Computed values

We ran HSE06 hybrid DFT on rhombohedral BaBi$_2$ZrO$_6$ (R-3) (under 1.5 GPa pressure) and found that its computed E$_g$ (direct) is 3.999 eV.
When Ra2LaMoO6 (Fm-3m) is calculated with DFT (PBEsol), the lowest zone-center optical phonon frequency (negative if imaginary) is -41.20 cm-1.
When cubic Gd$_3$ScO (Pm-3m) is calculated with HISS (remark: not the ground state), the mean atomic volume is 25 Å3/atom.
We ran HSE06 hybrid DFT on trigonal tricalcium dinitride (P-3m1) (-2.4% isotropic strain within the (10-10) plane) and found that its computed bandgap is 2.7 eV. In experiments on unstrained Ca3N2 (α, anti-bixbyite, Ia-3), the band gap is 1.55 eV.
We ran PET-OMAD-S (machine-learned potential) on orthorhombic ordered Ga$_{0.75}$Al$_{0.25}$P$_{0.75}$Sb$_{0.25}$ (Amm2) and found that its mean atomic volume is 22 Å3/atom.
When ZrIr2As2 (I4/mmm) (on the lattice of ZrCo2As2) is calculated with PBEsol+SOC, the DOS within ~0.2 eV of E$_F$ is 0.655 states/eV per atom.
When tetragonal SrMgZnGa$_2$ (I-4m2) is calculated with r2SCAN meta-GGA, the heat of formation is -0.4 eV atom⁻¹.
When orthorhombic InAl$_5$As$_6$ (C222) is calculated with HSE06 hybrid DFT, the computed bandgap is 2.1 eV.
We ran HSE06 hybrid DFT on tetragonal Nb$_3$Mo$_2$ (I4/mmm) and found that its DOS within ~0.2 eV of E$_F$ is 0.625 states/eV per atom.
We ran r2SCAN meta-GGA on tetragonal Sc$_6$CuAuIn$_4$ (I4/mmm) (-3% isotropic strain within the (001) plane) and found that its mean atomic volume is 21 Å3/atom.
We ran SevenNet-l3i5 (machine-learned potential) on orthorhombic ordered CdS$_{0.25}$Se$_{0.5}$Te$_{0.25}$ (Cmmm) and found that its modulus of rigidity (Hill average) is 23.55 GPa, its aggregate Young's modulus Y (VRH) is 62.41 GPa, its Voigt-Reuss-Hill Poisson ratio ν$_{VRH}$ is 0.325, its longitudinal sound velocity v$_l$ (polycrystalline) is 3.711 km/s, its v$_t$ (polycrystal) is 1.890 km/s and its Θ$_D$ (elastic) is 218.1 K.
We ran optB88-vdW on orthorhombic ZrSbSe (Immm) and found that its computed bandgap is 0.0 eV.
We ran r2SCAN+rVV10 on trigonal Co$_2$AgAl (P3m1) (uniaxially strained by +1% along [1-100]) and found that its total magnetic moment per atom is 0.9 μB/atom.
When rhombohedral CrNiO$_3$ (R-3) is calculated with DFT (PBEsol), the K$_0$ is 216 GPa.
When triclinic TlVOBr$_3$Cl (P1) is calculated with rVV10, the K$_0$ is 21 GPa.
We ran HSE06 hybrid DFT on triclinic ZnCdHgO$_3$ (P1) and found that its CBM effective mass is 0.11 m_0.
We ran SevenNet-l3i5+D3(BJ) (machine-learned potential) on Ge4SF6 (R3) (remark: without LO-TO splitting) and found that its highest optical phonon frequency at Γ is 460 cm-1.
We ran DFT-LDA on orthorhombic WAl$_2$ (Cmcm) (remark: doubtful: it includes the strain energy of another functional's geometry) and found that its heat of formation is -0.1 eV atom⁻¹.
We ran r2SCAN+rVV10 on tetragonal Ni$_2$CuAl (I4/mmm) and found that its heat of formation is -0.4 eV atom⁻¹. Measurements on Ni2CuAl (alloy, Pm-3m) find a formation enthalpy of -155.6 kJ/mol (high-temperature direct reaction calorimetry).
When Bi₂Cs₂SrZn (P4̄m2, no. 115) is calculated with r2SCAN meta-GGA, the heat of formation is -0.6 eV atom⁻¹.
When rhombohedral FrLuSe$_2$ (R-3m) (+1.6% isotropic strain within the (10-10) plane) is calculated with r2SCAN meta-GGA, the lowest zone-center optical phonon frequency (negative if imaginary) is 39.99 cm-1, the relative permittivity ε$_r$ (electronic contribution, averaged over directions) is 5.240 and the direction-averaged n(0) is 2.289.
When InGa6P7 (R3m) is calculated with PET-OMAD-S (machine-learned potential), the modulus of rigidity (Hill average) is 41.63 GPa, the aggregate Young's modulus Y (VRH) is 105.6 GPa, the elastic stiffness constant C$_{11}$ is 138.9 GPa, the elastic stiffness constant C$_{12}$ is 47.10 GPa, the elastic stiffness constant C$_{13}$ is 39.17 GPa and the elastic stiffness constant C$_{33}$ is 153.5 GPa.
We ran r2SCAN meta-GGA on tetragonal magnesium monosulfide (I-4m2) (cell parameters taken from MnS) and found that its highest zone-center phonon frequency of the computed cell is 374.9 cm-1.
We ran DFT (PBEsol) on Zn2PbSnS4 (P2/m) and found that its Θ$_D$ (elastic) is 244.8 K.